r²SCAN predicts that Al4Fe5Mn2V2 (Cmcm) has a net magnetic moment μ of 0.5 μB per atom.
r²SCAN predicts that CsCuSe (Cmcm) has a relative mass taken up as O2 in the first step of 5.8 %.
LAK gives Zn2MgP2 (P-3m1) a theoretical density of 4.07 g/cm3 and a formation energy with respect to competing phases of 24 meV/atom.
r²SCAN+rVV10 predicts that silicon dioxide (I4/mcm) has a computed minimum direct band gap of 6.16 eV. In experiments on SiO2 (P42/mnm), the optical gap is 8.75 eV (single crystal, 290 K, optical absorption threshold).
PBE gives Os2B3 (P63/mmc) a volume of 10 Å³/atom.
r²SCAN predicts that LaLi3P2 (P-3m1) has an E_f of -1.2 eV atom⁻¹.
r²SCAN gives Ca3SiH2 (Pnma) an E_f of -0.6 eV atom⁻¹.
PBE gives Ni2Mn2N (I4/mmm) a computed energy gap of 0.0 eV.